Calculated properties

Q: What does DFT-PBE give for Na5AgF6 (P2/m)?
A: The lattice constant a is 5.837 Å, the b is 3.344 Å, the c-axis length is 8.300 Å, the density is 3.453 g/cm3, the mean NN distance is 2.345 Å and the angle between the a and c axes of the conventional cell is 90.70 degrees.

Task: estimate the DFT-PBEsol result for YGaN2 (P-4m2) (remark: without LO-TO splitting).
Answer: maximum zone-center phonon frequency (no LO-TO splitting) 601 cm⁻¹

Measurements on unstrained HfSe2 (1T, P-3m1) find a smallest direct gap of 2.02 eV (reflectivity).
Q: What does PBE+D3(BJ) give for 1T-HfSe2 (shear strain of +4.5% between the [11-20] and [0001] directions)?
A: The calculated E_g^dir is 1.275 eV.

Q: What does DFT-PBE give for ordered NiGe0.25Si0.75 (R3) (+3% (0001) biaxial strain, out-of-plane dimension fixed)?
A: The calculated bandgap is 0.00 eV.

Q: What does RPBE give for Co3InN (Pm-3m) (-2% uniaxial strain along [111])?
A: The net spin moment is 0.59 μB/atom.

Task: estimate the DFT-r2SCAN result for VGeSn (Fdd2).
Answer: density of states within about 0.2 eV of the Fermi energy 0.277 states/eV per atom, spin polarization around the Fermi energy -12.50 % and maximum local spin moment 1.092 μB

Task: estimate the LAK result for SbNb2VO10 (Pm).
Answer: calculated E_g^dir 1.543 eV

Task: estimate the vdW-DF-C09 result for Y4SiO8 (C2/m) (under 1.5 GPa).
Answer: volume 13.4 Å^3/atom